First-principles data

| formula | symmetry | system | theory | remark | calculated band gap [eV] | experimental value |
|---|---|---|---|---|---|---|
| Mg2YAsO6 | R3 | R3 order with 54% unlike pairs | mBJ | - | 5.58 | - |
| beta-mercury sulfide | No. 216 | -1.2% uniaxial deformation along [111] | r²SCAN-L | - | 0.00 | HgS (F-43m): optical gap = 0.54 eV (film, absorption edge from transmission and reflection) |
| tin indium bismuth telluride SnInBiTe4 | - | 2D sheet, uniaxial ε = +1% along the shortest lattice translation | HSEsol | - | 0.68 | - |
| triclinic Ga2SSe3Zn | No. 1 | - | PBE0 | - | 3.31 | - |
| CdZnSeTe | R3m | - | SG4 | - | 0.00 | - |
| orthorhombic HfLa2Pt4Sc2Zr | No. 21 | +2.25% shear deformation between [100] and [001] | DFT-HSE06 | - | 0.00 | - |
| rhombohedral yttrium scandium nitride YScN2 | No. 166 | - | DFT-HSE06 | - | 0.97 | - |
| tetragonal Ta-Ru compound Ta7Ru | No. 139 | - | DFT (LDA) | - | 0.00 | - |
| trigonal S7TeW3Zr | No. 156 | P = 1 GPa | rev-vdW-DF2 | - | 0.00 | - |
| tetragonal tungsten titanium oxide WTiO4 | No. 109 | (001) biaxial strain, ε = +0.8% | MVS | - | 0.00 | - |
| triclinic copper bismuth tungsten oxide CuBiW2O8 | No. 1 | P = 5 GPa | GW (G₀W₀@r²SCAN) | - | 1.69 | CuBiW2O8 (P1) at ambient pressure: band gap = 1.8 eV (powder, UV-visible absorption) |
| monoclinic vanadium indium oxide V2InO6 | No. 12 | (001) biaxial strain, ε = +1.5% | DFT-HSE06 | - | 0.00 | - |
| orthorhombic As2In5N2P | No. 44 | - | DFT-HSE06 | - | 0.00 | - |
| Cd5Li4 | I4/mmm | on the lattice of Au5Li4 | DFT-PBEsol | - | 0.00 | - |
| cubic antiperovskite Ba3OSn | - | - | DFT-HSE06 | - | 0.00 | - |
| monoclinic Br2H2Si | No. 15 | P = 2 GPa | PBEsol+D3(BJ) | doubtful: it relaxed to a cell whose proportions differ from the given one's by over 8% | 4.00 | - |
| tetragonal Mg-Pt-Pd compound Mg2Pt9Pd | No. 123 | - | DFT-HSE06 | - | 0.00 | - |
| monoclinic Ag5Na7O16Sb4 | No. 3 | - | DFT-PBEsol | - | 0.62 | - |
| C4H5NO4S | P-1 | +1% biaxial strain in the (100) plane | HSE06+D3(BJ) | - | 4.84 | - |
| rhombohedral ordered In0.25Sc0.75N | No. 160 | (0001) biaxial strain, ε = +1.2% | evGW0@r²SCAN | - | 2.59 | - |
| tetragonal Ca3Cl2Fe2O4 | No. 139 | - | r²SCAN+rVV10 | - | 0.00 | - |
| tetragonal Se2SrTe | No. 99 | - | DFT-HSE06 | - | 0.00 | - |
| hexagonal Mo2Se2Te4W | No. 187 | - | PBE0 | - | 1.56 | - |
| tetragonal Zr-Ta-Fe compound ZrTa2Fe3 | No. 123 | ferromagnetically ordered | DFT-HSE06 | - | 0.00 | - |
| monoclinic In2MgSe2Te2 | No. 5 | (001) biaxial strain, ε = -3.6% | DD-r²SCANH | - | 2.11 | - |
| trigonal molybdenum iridium oxide Mo2IrO6 | No. 164 | P = 5 GPa | SCAN | not the ground state | 0.00 | - |
| monoclinic Al3AsB2Sb4 | No. 8 | - | DFT-HSE06 | - | 0.47 | - |
| rhombohedral ordered ZnS0.5Se0.5 | No. 160 | P = 3 GPa | PBEsol+D3 | - | 1.75 | - |
| CsBH2F2 | P-4m2 | Pmm2 order with 0% unlike pairs | DD-r²SCANH | - | 9.72 | - |
| monoclinic magnesium metagermanate | No. 11 | +1.5% uniaxial deformation along [010] | SCAN0 | - | 6.08 | unstrained MgGeO3 (Pbca): optical gap = 5.68 eV (polycrystal, 295 K, diffuse reflectance) |
| orthorhombic ordered Cd0.75Hg0.25Se | No. 25 | - | mTASK | - | 1.42 | - |
| hexagonal Ag-Cu compound AgCu7 | No. 187 | P = 9 GPa | SCAN | - | 0.00 | - |